With r²SCAN+rVV10, we obtain for MoO₂F₂ (molybdenum dioxydifluoride) [#146] a calculated band gap of 3.34 eV.
With hybrid DFT (HSE06), we obtain for PON [I-4m2] a calculated band gap of 6.73 eV.
Calculations on Ti₃Nb₄Sn intermetallic [#229] with DFT-PBE yield a calculated band gap of 0.00 eV.
Calculations on ferruccite (NaBF4) [Cmcm] with PBE0 yield a calculated band gap of 11.04 eV.
Calculations on lutetium orthoaluminate perovskite with an optimally tuned hybrid with spin-orbit coupling yield a calculated band gap of 8.89 eV.
Calculations on half-Heusler ZrPdPb with hybrid DFT (HSE06) yield a calculated band gap of 0.52 eV.
Calculations on LaCeBi [I4/mmm] with DFT (r2SCAN) yield a calculated band gap of 0.00 eV.
Calculations on Nb₃Co₁₀Al₈Ge₃ (niobium cobalt aluminum germanide) [#115] with DFT (r2SCAN) yield a calculated band gap of 0.00 eV.
With hybrid DFT (HSE06), we obtain for Tl₃O₃F [#6] a calculated band gap of 1.05 eV.
Calculations on Cs₁₀Cu₉Br₆Cl₁₄ [#2] with DFT (r2SCAN) yield a calculated band gap of 0.51 eV.
With HSEsol, we obtain for PbBrF [Pnma] a calculated band gap of 4.14 eV.
Calculations on (AsCl₃)(AsF₃) [#31] with r²SCAN+rVV10 yield a calculated band gap of 4.25 eV.
Calculations on RbBiS₂ (rubidium bismuth sulfide) [#166] with r²SCAN+rVV10 yield a calculated band gap of 1.69 eV. Experimentally, it has a band gap of 1.36 eV (300 K, thermal gap).
Calculations on Bi2CuO2I3 [P21/m] with hybrid DFT (HSE06) yield a calculated band gap of 0.35 eV.
Calculations on NaYZrS4 [P2/m] with hybrid DFT (HSE06) yield a calculated band gap of 2.01 eV.
With DFT (r2SCAN), we obtain for WMnCo₆ intermetallic [#187] a calculated band gap of 0.00 eV.
Calculations on NaSr₂IO₆ [#14] with DFT-PBE yield a calculated band gap of 2.55 eV.
With GW (G0W0@r²SCAN), we obtain for Li₃RhO₃ (lithium rhodium oxide) [#1] (start: r²SCAN) a calculated band gap of 3.54 eV.
Calculations on SrSnSiO5 [C2/c] with hybrid DFT (HSE06) yield a calculated band gap of 5.07 eV.
With hybrid DFT (HSE06), we obtain for Cs₂HfF₆ (caesium hexafluorohafnate) [#164] a calculated band gap of 9.57 eV.
Calculations on TaSBr₃ [#2] with r²SCAN+rVV10 yield a calculated band gap of 1.90 eV.
With hybrid DFT (HSE06), we obtain for chalcopyrite-type zinc silicon diphosphide a calculated band gap of 2.00 eV. Measurements on ZnSiP2 (I-42d) find a band gap of 2.07 eV (chalcopyrite).
Calculations on TlPaF₆ (thallium protactinium fluoride) [#225] with DFT (r2SCAN) yield a calculated band gap of 3.55 eV.
With hybrid DFT (HSE06), we obtain for beta-gallium sesquiselenide a calculated band gap of 2.15 eV. As measured, it has a band gap of 2.28 eV (optical absorption edge).
With DFT (r2SCAN), we obtain for LuCuSi [P63mc] a calculated band gap of 0.00 eV.
Calculations on NaAuC2 [P4/mmm] with hybrid DFT (HSE06) yield a calculated band gap of 1.79 eV.
Calculations on BiSnO₂Br [#123] with hybrid DFT (HSE06) yield a calculated band gap of 0.45 eV.
Calculations on Lu₃RhAl₅ intermetallic [#189] with DFT (r2SCAN) yield a calculated band gap of 0.00 eV.
With GW (G0W0@r²SCAN), we obtain for magnesite (magnesium carbonate) a calculated band gap of 9.14 eV.
Calculations on KBiHf₂O₆ (potassium bismuth hafnium oxide) [#146] with DFT-PBE yield a calculated band gap of 3.50 eV.
Calculations on Hg₃CrO₂F₆ [#166] with r²SCAN+U+rVV10 yield a calculated band gap of 0.07 eV.
Calculations on La3Ir2Au [R-3c] with DFT (r2SCAN) yield a calculated band gap of 0.00 eV.